* Ga3AlP3Sb (space group Pmm2): GFN1-xTB (tight binding) polycrystalline shear modulus in the Voigt-Reuss-Hill approximation 29.87 GPa, VRH Young's modulus 78.07 GPa, ν_VRH 0.307, Vickers hardness (empirical model) 4.510 GPa, longitudinal wave speed cL in a polycrystal 5.197 km s⁻¹, transverse wave speed cT in a polycrystalline solid 2.742 km s⁻¹
* B2 nickel monoaluminide (space group Pm-3m): MEAM (force field) polycrystalline shear modulus in the Voigt-Reuss-Hill approximation 72.37 GPa, VRH Young's modulus 188.5 GPa, elastic constant C11 202.0 GPa, elastic constant C12 137.2 GPa, elastic constant C44 122.8 GPa, ν_VRH 0.302; vs observed: shear modulus = 71.5 GPa (polycrystal, 295 K), Young's modulus = 206 GPa (B2), C11 = 199 GPa, C12 = 135.4 GPa (single crystal), C44 = 116 GPa, Poisson's ratio = 0.313 (298 K)
* Ni5S8 (nickel sulfide) (space group C2/m): PET-OMat-S (machine-learned potential) polycrystalline shear modulus in the Voigt-Reuss-Hill approximation 33.05 GPa, VRH Young's modulus 84.96 GPa
* ZnHgSeTe (space group P3m1): r2SCAN (remark: doubtful) polycrystalline shear modulus in the Voigt-Reuss-Hill approximation 15.94 GPa, VRH Young's modulus 43.00 GPa, elastic constant C11 63.80 GPa, elastic constant C12 39.08 GPa, elastic constant C13 32.28 GPa, elastic constant C33 95.57 GPa
* B2 NiTi (space group Pm-3m): MEAM (force field) polycrystalline shear modulus in the Voigt-Reuss-Hill approximation 56.84 GPa, VRH Young's modulus 150.5 GPa, elastic constant C11 186.8 GPa, elastic constant C12 120.1 GPa, elastic constant C44 81.27 GPa, ν_VRH 0.324; vs observed: Young's modulus = 83 GPa (austenite), C11 = 180 GPa (B2), C12 = 150 GPa (B2), C44 = 40 GPa (B2), Poisson's ratio = 0.33 (austenite); NiTi (phase not stated): shear modulus = 27 GPa (parent (austenite) phase)
* HfSnTe2Se2 (space group C2): PBE polycrystalline shear modulus in the Voigt-Reuss-Hill approximation 4.88 GPa, VRH Young's modulus 12.16 GPa, ν_VRH 0.247, longitudinal wave speed cL in a polycrystal 1.682 km s⁻¹, transverse wave speed cT in a polycrystalline solid 0.975 km s⁻¹
* InGaAs2 (indium gallium arsenide) (space group P3m1): SevenNet-l3i5+D3(BJ) (machine-learned potential) polycrystalline shear modulus in the Voigt-Reuss-Hill approximation 24.42 GPa, VRH Young's modulus 63.71 GPa, elastic constant C11 87.78 GPa, elastic constant C12 37.91 GPa, elastic constant C13 35.30 GPa, elastic constant C33 96.34 GPa
* Cd3SSeTe (space group P3m1): PET-OMat-S (machine-learned potential) polycrystalline shear modulus in the Voigt-Reuss-Hill approximation 15.02 GPa, VRH Young's modulus 40.29 GPa, elastic constant C11 62.53 GPa, elastic constant C12 33.78 GPa, elastic constant C13 29.09 GPa, elastic constant C33 72.30 GPa
* Y2ScBN4 (space group I4/mmm): PBE polycrystalline shear modulus in the Voigt-Reuss-Hill approximation 80.89 GPa, VRH Young's modulus 202.1 GPa, elastic constant C11 194.0 GPa, elastic constant C12 55.55 GPa, elastic constant C13 97.57 GPa, elastic constant C33 425.6 GPa
* w-aluminum nitride: PW91 polycrystalline shear modulus in the Voigt-Reuss-Hill approximation 121.1 GPa, VRH Young's modulus 301.4 GPa, elastic constant C11 377.0 GPa, elastic constant C12 130.0 GPa, elastic constant C13 99.85 GPa; vs observed: shear modulus = 135 GPa (isotropic average of measured elastic constants), Young's modulus = 310 GPa (ceramic, 99.8% pure), C11 = 419 GPa (wurtzite, ultrasonics), C12 = 140 GPa, C13 = 100 GPa (wurtzite, 300 K)
* CdHg3SeTe3 (space group Pmm2): RPBE (remark: doubtful) polycrystalline shear modulus in the Voigt-Reuss-Hill approximation 11.37 GPa, VRH Young's modulus 30.58 GPa, ν_VRH 0.345, longitudinal wave speed cL in a polycrystal 2.709 km s⁻¹, transverse wave speed cT in a polycrystalline solid 1.319 km s⁻¹, θD from the mean sound velocity 132.0 K
* CuGaS2 (space group P63/mmc): SevenNet-l3i5 (machine-learned potential) polycrystalline shear modulus in the Voigt-Reuss-Hill approximation 17.18 GPa, VRH Young's modulus 47.45 GPa, elastic constant C11 75.64 GPa, elastic constant C12 37.49 GPa, elastic constant C13 46.49 GPa, elastic constant C33 277.5 GPa
* YSc2InN4 (yttrium scandium indium nitride) (space group P4mm): MACE-MPA-0 (machine-learned potential) polycrystalline shear modulus in the Voigt-Reuss-Hill approximation 115.6 GPa, VRH Young's modulus 282.3 GPa, elastic constant C11 358.3 GPa, elastic constant C12 68.39 GPa, elastic constant C13 106.7 GPa, elastic constant C33 248.6 GPa
* ScIn3Ga2As6 (scandium indium gallium arsenide) (space group Cm): PET-OMAD-S+D3(BJ) (machine-learned potential) polycrystalline shear modulus in the Voigt-Reuss-Hill approximation 19.09 GPa, VRH Young's modulus 51.77 GPa, ν_VRH 0.356, longitudinal wave speed cL in a polycrystal 4.003 km s⁻¹, transverse wave speed cT in a polycrystalline solid 1.893 km s⁻¹, θD from the mean sound velocity 215.7 K
* SrAl2ZrO6 (strontium aluminum zirconium oxide) (space group P4/mmm): rigid-ion Morse (force field) polycrystalline shear modulus in the Voigt-Reuss-Hill approximation 86.71 GPa, VRH Young's modulus 228.2 GPa, elastic constant C11 263.4 GPa, elastic constant C12 212.3 GPa, elastic constant C13 142.0 GPa, elastic constant C33 336.2 GPa
* HfNbGe2 (hafnium niobium germanide) (space group R-3m): PET-OMat-S (machine-learned potential) polycrystalline shear modulus in the Voigt-Reuss-Hill approximation 38.08 GPa, VRH Young's modulus 104.2 GPa, elastic constant C11 182.2 GPa, elastic constant C12 82.88 GPa, elastic constant C13 124.7 GPa, elastic constant C33 168.1 GPa
* wurtzite zinc telluride (space group P6_3mc): LDA polycrystalline shear modulus in the Voigt-Reuss-Hill approximation 25.51 GPa, VRH Young's modulus 66.50 GPa, elastic constant C11 93.15 GPa, elastic constant C12 42.48 GPa, elastic constant C13 31.36 GPa; vs observed: ZnTe (F-43m): shear modulus = 23.5 GPa, Young's modulus = 61 GPa (literature aggregate value)
* CuAu-ordered InGaSb2 (space group P-4m2): LDA (remark: doubtful) polycrystalline shear modulus in the Voigt-Reuss-Hill approximation 24.74 GPa, VRH Young's modulus 63.81 GPa, elastic constant C11 83.44 GPa, elastic constant C12 29.43 GPa, elastic constant C13 38.07 GPa, elastic constant C33 76.68 GPa
* Co3AlSnS2 (cobalt aluminum tin sulfide) (space group R-3m): PET-OMat-S (machine-learned potential) polycrystalline shear modulus in the Voigt-Reuss-Hill approximation 67.06 GPa, VRH Young's modulus 167.8 GPa, elastic constant C11 219.3 GPa, elastic constant C12 64.16 GPa, elastic constant C13 54.29 GPa, elastic constant C33 228.7 GPa
* Cs3K3O2Br2 (space group Fmmm): SevenNet-0+D3(BJ) (machine-learned potential) polycrystalline shear modulus in the Voigt-Reuss-Hill approximation 11.94 GPa, VRH Young's modulus 29.76 GPa
* Ge3C5 (space group P-43m): PET-OMAD-S (machine-learned potential) polycrystalline shear modulus in the Voigt-Reuss-Hill approximation 186.3 GPa, VRH Young's modulus 435.7 GPa, elastic constant C11 414.8 GPa, elastic constant C12 122.1 GPa, elastic constant C44 219.0 GPa
* SbBP2 (space group P3m1): PET-MAD-S 1.6 (machine-learned potential) polycrystalline shear modulus in the Voigt-Reuss-Hill approximation 20.55 GPa, VRH Young's modulus 55.68 GPa, elastic constant C11 173.7 GPa, elastic constant C12 37.96 GPa, elastic constant C13 14.50 GPa, elastic constant C33 111.5 GPa
* Cr5NiTe6 (chromium nickel telluride) (space group P-3m1): PET-OMat-S (machine-learned potential) polycrystalline shear modulus in the Voigt-Reuss-Hill approximation 24.16 GPa, VRH Young's modulus 62.29 GPa, elastic constant C11 86.66 GPa, elastic constant C12 40.40 GPa, elastic constant C13 33.71 GPa, elastic constant C33 62.49 GPa
* bcc tungsten: GFN1-xTB (tight binding) polycrystalline shear modulus in the Voigt-Reuss-Hill approximation 133.5 GPa, VRH Young's modulus 346.2 GPa, elastic constant C11 420.5 GPa, elastic constant C12 215.4 GPa, elastic constant C44 159.2 GPa; vs observed: shear modulus = 160.6 GPa (bcc), Young's modulus = 411 GPa (bcc), C11 = 517 GPa (bcc, single crystal), C12 = 198 GPa (cubic, single crystal, 293 K), C44 = 151 GPa (bcc, single crystal, 298 K)
* Ti2PtNiSi4 (titanium platinum nickel silicide) (space group Pm): PET-OMat-S (machine-learned potential) polycrystalline shear modulus in the Voigt-Reuss-Hill approximation 49.13 GPa, VRH Young's modulus 131.5 GPa, ν_VRH 0.339, longitudinal wave speed cL in a polycrystal 5.527 km s⁻¹, transverse wave speed cT in a polycrystalline solid 2.731 km s⁻¹, θD from the mean sound velocity 373.8 K
* Sc3GaAs4 (space group P3m1): MACE-MPA-0 (machine-learned potential) (remark: doubtful) polycrystalline shear modulus in the Voigt-Reuss-Hill approximation 16.44 GPa, VRH Young's modulus 45.11 GPa, ν_VRH 0.371
* Au-Ni-Al compound AuNi6Al (space group P4/mmm): PET-OMat-S (machine-learned potential) polycrystalline shear modulus in the Voigt-Reuss-Hill approximation 70.45 GPa, VRH Young's modulus 187.3 GPa, elastic constant C11 234.3 GPa, elastic constant C12 161.7 GPa, elastic constant C13 155.5 GPa, elastic constant C33 235.1 GPa
* cubic perovskite barium titanate: PET-OMAD-S (machine-learned potential) polycrystalline shear modulus in the Voigt-Reuss-Hill approximation 110.2 GPa, VRH Young's modulus 272.1 GPa, elastic constant C11 295.9 GPa, elastic constant C12 108.0 GPa, elastic constant C44 122.6 GPa; vs observed: Young's modulus = 120 GPa (cubic, ceramic, above Tc), C11 = 214 GPa (cubic), C12 = 140 GPa (cubic), C44 = 108 GPa (cubic, single crystal, paraelectric phase); BaTiO3 (tetragonal, P4mm): shear modulus = 67 GPa (polycrystal, 293 K)
* IrCo3GeSi3 (space group R3): SevenNet-l3i5 (machine-learned potential) polycrystalline shear modulus in the Voigt-Reuss-Hill approximation 59.39 GPa, VRH Young's modulus 158.7 GPa, elastic constant C11 236.7 GPa, elastic constant C12 105.9 GPa, elastic constant C13 123.6 GPa, elastic constant C33 284.5 GPa
* GaAlP2 (gallium aluminum phosphide) (space group P-4m2): rVV10 polycrystalline shear modulus in the Voigt-Reuss-Hill approximation 49.02 GPa, VRH Young's modulus 121.7 GPa, elastic constant C11 153.1 GPa, elastic constant C12 26.87 GPa, elastic constant C13 55.86 GPa
* Hf3SiO8 (space group P-43m), on the lattice of Hf3TiO8: PBE polycrystalline shear modulus in the Voigt-Reuss-Hill approximation 76.44 GPa, VRH Young's modulus 204.2 GPa, elastic constant C11 341.6 GPa, elastic constant C12 139.5 GPa, elastic constant C44 63.33 GPa
* iron(III) telluride (Fe2Te3) (space group P-31c): PET-OMat-S (machine-learned potential) polycrystalline shear modulus in the Voigt-Reuss-Hill approximation 38.69 GPa, VRH Young's modulus 98.78 GPa, elastic constant C11 140.8 GPa, elastic constant C12 60.58 GPa, elastic constant C13 46.66 GPa, elastic constant C33 92.95 GPa